Computed values

Task: estimate the PBE0@PBE result for monoclinic Ga3PAs2 (space group No. 9) (+2.25% biaxial strain parallel to (010), zero out-of-plane strain).
Answer: calculated direct band gap 1.853 eV

Task: estimate the r2SCAN result for trigonal LiSrLaTi3O9 (space group No. 156).
Answer: calculated direct band gap 2.716 eV

Q: What does r2SCANh give for rhombohedral Li2TaSbO6 (space group No. 148)?
A: The calculated direct band gap is 4.698 eV.

Task: estimate the SCAN result for B1 CsF.
Answer: calculated direct band gap 6.172 eV

Q: What does r2SCAN give for orthorhombic ordered Mg0.5Hg0.5F2 (space group No. 65) (+1.6% biaxial strain parallel to (100), zero out-of-plane strain)?
A: The calculated direct band gap is 2.815 eV.

Q: What does r2SCAN give for Sn3GeO8 (space group Pmmm)?
A: The calculated direct band gap is 1.538 eV.

Task: estimate the HSE06 result for tetragonal ordered In0.5Al0.5P (space group No. 115) (+2% [001] uniaxial strain, lateral dimensions fixed).
Answer: calculated direct band gap 2.391 eV
Experiment gives In0.5Al0.5P (zincblende random alloy, F-43m) a smallest direct gap of 2.6 eV (film, low-temperature optical absorption).

Task: estimate the SCAN result for a sheet of MgHgCl4.
Answer: calculated direct band gap 2.923 eV

Q: What does HSE06@PBE give for hexagonal ordered W0.5Mo0.5Te2 (space group No. 187) (biaxially strained by -1.5% in the (0001) plane)?
A: The calculated direct band gap is 1.607 eV.

Task: estimate the GLLB-SC result for orthorhombic ZrGe2SiO8 (space group No. 65).
Answer: calculated direct band gap 4.376 eV

Q: What does LAK give for tetragonal AlGe2TaO6 (space group No. 123)?
A: The calculated direct band gap is 1.805 eV.

Task: estimate the revPBE+D3(BJ) result for GeSi3C4 (space group Amm2).
Answer: calculated direct band gap 1.511 eV

Q: What does GW (G₀W₀@PBE) give for rutile GeO2 (space group No. 136)?
A: The calculated direct band gap is 3.281 eV.
In the lab, it shows a band gap of 4.68 eV (rutile).

Q: What does LDA give for trigonal ordered In0.5Al0.5N (space group No. 156)?
A: The calculated direct band gap is 1.092 eV.
Experimentally, In0.5Al0.5N (alloy, wurtzite, P63mc) has an optical gap of 2.56 eV (film, sputtered on sapphire, degenerate n-type 10^20-10^21 cm-3, Burstein-Moss shifted).

Q: What does HSE06 give for trigonal MgHg2Zn3Se6 (space group No. 157)?
A: The calculated direct band gap is 1.704 eV.

Q: What does GFN1-xTB (tight binding) give for a 2D form of SnPt4Se10 (biaxially strained in plane by +3%)?
A: The calculated direct band gap is 1.025 eV.